Calculated properties

crystal & symmetry & case & lab value & functional & V/N [Å3/atom] \\
\hline
HfInN$_2$ & #123 & - & - & MACE-MPA-0 (machine-learned potential) & 12.4 \\
CdP$_2$ & #164 & - & CdP2 (Pna21): volume = 23.07 Å³/atom (diffraction) & rVV10 & 23.2 \\
MgTi$_2$O$_4$ & #227 & +1% (110) biaxial strain & - & PBEsol & 10.8 \\
TaSi & #109 & - & - & HSE06 & 16.8 \\
MgYZn$_2$Pb & #119 & - & - & LDA & 20.2 \\
CsBiSe$_2$ & #160 & - & - & r2SCAN & 34.3 \\
RbScTe$_2$ & #164 & - & - & PBEsol & 33.1 \\
RbBeAs & #187 & - & - & LDA & 22.9 \\
CsK$_2$Bi & #225 & - & - & PET-OMAD-S (machine-learned potential) & 41.0 \\
LiScSn$_2$O$_6$ & #146 & - & - & rigid-ion Morse (force field) & 11.5 \\
3R-TaSe$_2$ & #160 & - & TaSe2 (P63/mmc): volume = 21.58 Å³/atom (diffraction) & r2SCAN+rVV10 & 22.3 \\
Li2HgGeS2Te2 & C2 & - & - & HSE06 & 25.6 \\
CdI2-type HfSe$_2$ & - & - & - & rev-vdW-DF2 & 24.8 \\
BaZn & #166 & - & - & r2SCAN & 40.4 \\
Ba2ZrNbO6 & Fm-3m & at 4 GPa & - & r2SCAN & 14.0 \\
SnZnSe2 & R3m & at 2 GPa & - & HSE06+D3(BJ) & 24.6 \\